Q: What does mTASK give for monoclinic NiWO₄?
A: The max. atomic spin moment m_s is 1.714 Bohr magnetons.
In the lab, it shows an ordered moment of 2.25 μB (for Ni, by neutron diffraction, on a single crystal).

Task: estimate the HSE06 result for ordered Ba₀.₈Sr₀.₂O in I4/m.
Answer: calculated maximum gap around the Fermi energy 3.515 eV and calculated energy of the lowest unoccupied state relative to the highest occupied state 3.515 eV

Q: What does r2SCAN+SOC give for Y₂AgSn in P4/mmm?
A: The density of states within about 0.4 eV of the Fermi energy is 0.715 states/eV per atom.

Q: What does PBEsol give for In₂Ga₂N₃As in P3m1?
A: The elastic modulus C33 is 214.5 GPa, the elastic modulus C44 is 35.98 GPa, the Poisson's ratio from the Hill-averaged bulk and shear moduli is 0.336, the polycrystalline longitudinal sound velocity is 5.224 km s⁻¹, the shear sound speed (polycrystalline) is 2.596 km s⁻¹ and the θ_D^el is 344.4 K.

Task: estimate the PBEsol result for Rh2Cu3Ni3Pd4 in I4/mmm.
Answer: max. atomic spin moment m_s 0.680 Bohr magnetons

Task: estimate the r2SCAN+SOC result for Cd(Ga) (site 2 of 5) in Ba₂CuGa₇ in Cmm2 (1-in-21 replacement) (remark: doubtful).
Answer: density of states within about 0.4 eV of the Fermi energy 0.343 states/eV per atom

Task: estimate the r²SCAN result for V(Ga)⁰ (site 2 of 2) in GaBP₂ in P3m1 (32-atom host supercell, chemical potentials taken from the elemental phases) (remark: doubtful).
Answer: E_form 2.19 eV

Task: estimate the HSE12s result for the (100) facet of RbMnP in P4/nmm (t_film = 13.4 Å) (remark: doubtful: it includes the strain energy of another functional's geometry).
Answer: γ_surf 0.42 J/m^2

Q: What does r²SCAN give for ordered InP₀.₃₇₅Sb₀.₆₂₅ in Cm?
A: The length of lattice vector a is 14.82 Å, the b-axis length is 4.463 Å, the lattice constant c is 15.46 Å, the ρ is 5.344 g/cm3, the mean nearest-neighbour distance is 2.663 Å and the ∠(a, c) of the conventional cell is 100.1 °.

Q: What does PBEsol give for Ti(V) in CaVB₄ in P6/mmm (1-in-4 replacement)?
A: The substitutional energy is -0.79 eV.

Q: What does r²SCAN give for Cd substituting for Al in BiAlO3 in P4mm (1 in 8) (remark: doubtful)?
A: The substitutional energy is 6.95 eV.

Q: What does MACE-MPA-0 (machine-learned potential) give for Ca₂NBr in R3̄m?
A: The heat of formation is -1.50 eV atom⁻¹.

Task: estimate the r2SCAN+rVV10 result for the (010) facet of Ta₂VO₆ in C2/m (t_film = 5.6 Å).
Answer: γ_surf 1.41 J/m^2

Q: What does PBEsol give for Cu(In)⁰ (14-fold site) in TiCu₅In₂ in P4/mmm (supercell size: 32 atoms)?
A: The density of states within about 0.4 eV of the Fermi energy is 0.440 states/eV per atom.

Q: What does LDA give for the (110) facet of MgIrAgIn in F4̄3m (t_film = 6.8 Å) (remark: doubtful)?
A: The density of states within about 0.2 eV of the Fermi energy is 0.497 states/eV per atom.

Q: What does LDA give for Pb(Sr) (10-fold site) in Sr₄OCl₆ in P6₃mc (1-in-16 replacement) (remark: doubtful: it includes the strain energy of another functional's geometry)?
A: The substitutional energy is 4.30 eV.